HfGaSe [P4/nmm] | HSEsol+SOC | mean atomic volume 18.3 Å³/atom
spinel CdAl$_2$O$_4$ | r2SCAN+D3(BJ) | mean atomic volume 10.4 Å³/atom
CsSiS$_3$ [P-1], uniaxially strained by -1.5% along [100] | GGA-PBEsol | mean atomic volume 27.3 Å³/atom
CoRu$_3$Sn$_8$ [P422] | BEEF-vdW | mean atomic volume 20.0 Å³/atom
TaNbWMo [I4/mmm] | GGA-PBEsol | mean atomic volume 16.4 Å³/atom
YTlSSe [P-6m2], uniaxially strained by -1.2% along [0001] | HSE | mean atomic volume 27.5 Å³/atom
Hf2IrCu [Fm-3m] | AM05 | mean atomic volume 16.7 Å³/atom
SrIrCoB$_2$ [I-4m2] | r²SCAN | mean atomic volume 15.1 Å³/atom
Zr$_3$VP$_4$ [P3m1] | HSE | mean atomic volume 17.1 Å³/atom
Lu3AlC2F4 [Cm] | PET-MAD-S 1.6 (machine-learned potential) | mean atomic volume 13.3 Å³/atom
CsRbLi$_2$S$_2$ [P4mm] | r2SCAN+D3(BJ)-ATM | mean atomic volume 24.3 Å³/atom
Zr$_2$NbAg [P4/mmm] | r²SCAN | mean atomic volume 20.3 Å³/atom
NbMoNiAl [F-43m] | PET-OMat-S (machine-learned potential) | mean atomic volume 15.0 Å³/atom
LaSbAs2O8 [I-4] | LDA | mean atomic volume 12.4 Å³/atom
AgCdBi [C2/m] | r2SCAN+SOC | mean atomic volume 25.9 Å³/atom
V$_2$MoRu [P4/mmm] | LDA | mean atomic volume 13.2 Å³/atom
PtB [P4/nmm] | PET-OMAD-S (machine-learned potential) (remark: doubtful: it relaxed to a cell whose proportions differ from the given one's by over 8%) | mean atomic volume 11.6 Å³/atom; vs measured: PtB (P63/mmc): volume 9.91 Å³/atom (diffraction)
Ba$_2$Hg [I4/mmm] | HSE | mean atomic volume 46.6 Å³/atom; vs measured: volume 44.66 Å³/atom (diffraction)
Cs$_2$PbF$_6$ [P-3m1], pressurized to 4.5 GPa | PET-MAD-S 1.6 (machine-learned potential) | mean atomic volume 17.5 Å³/atom
Fr$_2$ZnF$_5$ [P4/mmm], uniaxially strained by +2% along [110] | r²SCAN | mean atomic volume 22.9 Å³/atom
Sc3AlN4 [I4/mmm], -1% biaxial strain in the (001) plane | r²SCAN | mean atomic volume 10.6 Å³/atom
InAl5PAs5 [Pmm2], at 4 GPa | PET-OMAD-S (machine-learned potential) | mean atomic volume 22.1 Å³/atom
W$_3$TiC$_4$ [Cmmm] | optB86b-vdW | mean atomic volume 10.3 Å³/atom
Cu3SbS4 [P-43m] | GGA-PBEsol | mean atomic volume 19.0 Å³/atom; vs measured: Cu3SbS4 (I-42m): volume 19.55 Å³/atom (diffraction)
Mg$_4$SnTe$_5$ [Immm] | MS1 | mean atomic volume 27.5 Å³/atom
MoAgCu2 [Pmm2] | LDA | mean atomic volume 13.5 Å³/atom
beta-HgS, uniaxially strained by -0.5% along [001] | Stillinger-Weber (force field) | mean atomic volume 25.1 Å³/atom; vs measured: unstrained HgS (F-43m): volume 25.05 Å³/atom (diffraction)
ZnGaAlS2O2 [C2], +2% biaxial strain in the (001) plane | r²SCAN | mean atomic volume 16.9 Å³/atom
Cu$_3$AsTe$_4$ [I-42m] | GGA-PBEsol | mean atomic volume 25.8 Å³/atom
Sb4S3SeTe2 [R3m] | PET-MAD-S 1.6+D3(BJ) (machine-learned potential) | mean atomic volume 27.3 Å³/atom
Pb$_5$C$_2$Ge$_2$Sn [R3m] | vdW-DF3-opt1 | mean atomic volume 25.2 Å³/atom
Co$_2$FeSn [P4/mmm] | TM | mean atomic volume 13.0 Å³/atom